Sr3V2O8 (strontium orthovanadate) (R-3m, #166) / HSE06+BSE / binding energy of the lowest direct exciton 1.926 eV / energy of the lowest bright exciton 3.608 eV / refractive index at 589 nm with excitons 2.022
K2CdCl2Br2 (I4/mmm, #139) / PBE0 / lowest optical phonon at the zone centre (negative if imaginary) 30.27 cm⁻¹
BaCd2C3N6 (C2/m, #12) / MS0 / mean electron effective mass 0.70 m_e
Pt-In-Ga compound Pt5InGa (P4/mmm, #123) / DFT-r2SCAN / density 16.80 g/cm³ / mean distance to the nearest neighbour 2.613 Å / lattice constant a 3.983 Å / lattice constant c 7.228 Å / mean distance from the Ga site to its 8 nearest neighbours 2.532 Å
rock-salt burnt lime (Fm-3m, #225), [110] axis strained uniaxially by -0.8% / r²SCAN+D3(BJ) / volume 13.5 Å³/atom; vs expt.: unstrained CaO (Fm-3m): volume 13.97 Å³/atom (293 K, diffraction)
Mo-Ni compound MoNi (Pmma, #51) / DFT-HSE06 / density of states within about 0.2 eV of the Fermi level 0.641 states/eV per atom / mean Fermi velocity 4.075 10⁵ m/s
SnCo3Ge2 (P6/mmm) / DFT-HSE06 / density of states within about 0.2 eV of the Fermi level 0.242 states/eV per atom
sodium silver chloride (Na2AgCl3) (Immm, #71), (001) biaxial strain, ε = -2% / DFT-PBEsol / lowest optical phonon at the zone centre (negative if imaginary) 59.81 cm⁻¹
Ti3Ag2Ga (P4/mmm) / PET-OMAD-S (machine-learned potential) / lowest optical phonon at the zone centre (negative if imaginary) 74.80 cm⁻¹
calcium molybdenum oxide (Ca2MoO5) (C2, #5), at 6 GPa / DFT-r2SCAN / volume 14.0 Å³/atom
yttrium indium gallium nitride (YIn2GaN4) (Pm, #6) / QSGW / computed smallest direct gap 2.205 eV
SnSiC (Cm, #8) / DFT-r2SCAN / lowest optical phonon at the zone centre (negative if imaginary) 80.95 cm⁻¹
Mg-Hf-Pt compound MgHfPt2 (Fm-3m, #225) / DFT-HSE06 / formation energy -1.13 eV/atom
In2Sb2S3Se3 (R3m, #160), +2% biaxial strain in (0001), no Poisson relaxation / rVV10 / energy relative to the unstrained cell 7.488 meV/atom / mean in-plane stress, positive in tension 2.226 GPa
antifluorite magnesium methanide, +2.25% biaxial strain in (110), no Poisson relaxation / DFT (LDA) / energy relative to the unstrained cell 9.920 meV/atom / mean in-plane stress, positive in tension 5.222 GPa
Sc-Ni-Au compound Sc3NiAu2 (P4/mmm, #123) / MS0 (remark: doubtful: it includes the strain energy of another functional's geometry) / formation energy -0.81 eV/atom
Al2O3 (aluminum(III) oxide) (P6_3/mmc, #194) / BLYP / formation energy -3.23 eV/atom; vs expt.: Al2O3 (phase not stated): formation enthalpy -1676 kJ/mol (298.15 K)
strontium iron antimonide (SrFe2Sb2) (P-3m1, #164) / DFT-PBEsol / density of states within about 0.2 eV of the Fermi level 0.611 states/eV per atom / spin polarisation near the Fermi level -31.91 % / shear modulus (Hill average) 18.13 GPa / Young's modulus (Hill average) 49.44 GPa / elastic constant C11 78.97 GPa / elastic constant C12 39.08 GPa
Ta-Nb-Co-Mo compound TaNb2Co2Mo (Cmmm, #65) / DFT-PBEsol / density of states within about 0.2 eV of the Fermi level 0.909 states/eV per atom / shear modulus (Hill average) 68.41 GPa / Young's modulus (Hill average) 186.6 GPa / Poisson's ratio (Hill average) 0.363 / longitudinal speed of sound in a polycrystal 5.383 km/s / transverse speed of sound in a polycrystal 2.492 km/s
cesium rubidium silver telluride (CsRbAg2Te2) (P-3m1, #164), lattice fixed to that of CsKAg2Te2 / DFT (LDA) / computed band gap 0.35 eV
Zr-Au-In compound ZrAu2In (Pmmm, #47) / DFT-PBEsol / longitudinal speed of sound in a polycrystal 3.337 km/s / transverse speed of sound in a polycrystal 1.296 km/s / elastic Debye temperature 163.2 K
Ti-Au-Ag compound TiAuAg2 (I4/mmm, #139) / DFT-HSE06 (remark: doubtful: it relaxed to a cell whose proportions differ from the given one's by over 8%) / volume 17.7 Å³/atom
wurtzite aluminium arsenide (P6_3mc, #186), [0001] axis strained uniaxially by +1.2% / DFT-PBEsol (remark: without LO-TO splitting) / highest zone-center phonon frequency 353 cm-1; vs expt.: unstrained AlAs (zinc blende, F-43m): highest zone-centre phonon 363 cm⁻¹ (Raman)
cesium silver fluoride (Cs2AgF5) (P4/mmm, #123) / HSE12s / shear modulus (Hill average) 7.86 GPa / Young's modulus (Hill average) 20.45 GPa / elastic constant C11 30.46 GPa / elastic constant C12 4.98 GPa / elastic constant C13 9.43 GPa / elastic constant C33 52.98 GPa